Computed values

When tetragonal intermetallic YRh2Sn (I4/mmm) is calculated with PBEsol+DMFT, the maximum dynamically screened moment of a d shell in the paramagnetic state is 0.046 μ_B, the maximum instantaneous local moment of a d shell is 1.171 μ_B and the quasiparticle mass renormalization is 1.082. When tetragonal intermetallic ZrNi2Cu(1 0 0) surface (I4/mmm) (5.7 Å slab) is calculated with DFT (LDA), the E_vac − EF is 4.22 eV. When a neutral vacant H site (Va_H) (9-fold site) in gamma-GdH3 (supercell of 24 atoms) is calculated with DFT-PBEsol (remark: doubtful), the spin polarization around the Fermi energy is -46.28 %. We ran DFT-r2SCAN on neutral Au on the Sc site (Au_Sc) in hexagonal magnesium scandium gold silicide MgScAu2Si2 (P-6m2) (supercell of 24 atoms) and found that its electronic DOS in a window of about ±0.4 eV centered on the Fermi energy is 0.277 states/eV per atom. In experiments on AlLaO3 (R-3c), the band gap is 5.6 eV (single crystal, optical measurement). We ran DFT-HSE06 on rhombohedral perovskite AlLaO3 and found that its theoretical width of the largest electronic gap close to EF is 5.460 eV and its theoretical gap between the highest occupied and lowest unoccupied levels is 5.460 eV. We ran DFT-r2SCAN on monoclinic indium aluminum selenide InAlSe3 (Cc) and found that its volume is 27.5 A^3/atom. When Ge substituting for P (next to 2 Al and 2 Ga) in GaAl3P2Sb2 (Cm) (1 in 12) is calculated with DFT-PBEsol (remark: doubtful), the substitution energy E_sub is 1.23 eV. When a neutral interstitial H atom (H_i) in cubic palladium bismuth selenide PdBiSe (P213) (24-atom simulation cell, with respect to the elemental phases) is calculated with AM05 (remark: doubtful: it includes the strain energy of another functional's geometry), the formation enthalpy is 0.56 eV.